DFT results

PET-MAD-S 1.6 (machine-learned potential) run on TaTiSi [P4/mbm], 1 + 1 superlattice finished: bulk modulus B = 156 GPa
DFT (r2SCAN) run on CuHg₂GaSe₂S₂ [Cm, monoclinic], 2 + 2 superlattice finished: calculated density = 6.609 g/cm³, nearest-neighbor distance averaged over all atoms = 2.401 Å, a-axis lattice constant = 11.74 Å, unit-cell parameter b = 8.040 Å, lattice parameter c = 8.057 Å, β angle of the conventional unit cell = 90.04 °
DFT (r2SCAN) run on cadmium tin selenide CdSnSe [Cmme, orthorhombic] finished: spectral reflectance at 589 nm = 58.34 %, refractive index at 589 nm = 4.290, imaginary refractive index (589 nm) = 3.633, refractive index at 193 nm = 0.665, imaginary refractive index (193 nm) = 1.647
SCAN run on LaPdGe2Si [I4mm] finished: mean density of states in a window of roughly ±0.4 eV centred on EF = 0.262 states/eV per atom
DFT (r2SCAN) run on Mg₂TiVIr₂Zn₂ [Pmn2₁, orthorhombic], 2 + 2 superlattice finished: mean density of states in a window of roughly ±0.4 eV centred on EF = 0.564 states/eV per atom
hybrid DFT (HSE06) run on titanium germanide Ti₃Ge [Cmcm, orthorhombic] (remark: doubtful: it includes the strain energy of another functional's geometry) finished: heat of formation = -0.45 eV/atom
hybrid DFT (HSE06) run on Pt₂Ag intermetallic [P-3m1, trigonal] finished: C33 = 278.9 GPa, C44 = 27.91 GPa, Hill-averaged Poisson ratio = 0.364, isotropic aggregate VP = 4.011 km/s, transverse sound velocity vt of the polycrystalline aggregate = 1.856 km/s, elastic Debye temperature θD = 248.3 K
hybrid DFT (HSE06) run on niobium arsenide NbAs [I4₁md, tetragonal] finished: calculated bandgap = 0.00 eV; vs experiment: band gap = 0 eV (a metal, no gap)
DFT (PBEsol) run on Mo2RuPtSi2 [Pmc21], 1 + 1 superlattice finished: mean density of states in a window of roughly ±0.4 eV centred on EF = 0.738 states/eV per atom
DFT (LDA) run on Sr2Au3Al4As [P-4m2] (remark: doubtful: it includes the strain energy of another functional's geometry) finished: heat of formation = -0.68 eV/atom
PBEsol+DMFT run on lithium lutetium palladium germanide LiLuPdGe [F-43m, cubic] finished: maximum long-time d-shell magnetic moment in the paramagnetic phase = 0.013 Bohr magnetons, maximum short-time (τ = 0) d-shell moment = 0.775 Bohr magnetons
DFT (r2SCAN) run on ordered Ta₀.₅Nb₀.₅N [Pmma, orthorhombic], 3 + 3 superlattice finished: mean density of states in a window of roughly ±0.4 eV centred on EF = 0.176 states/eV per atom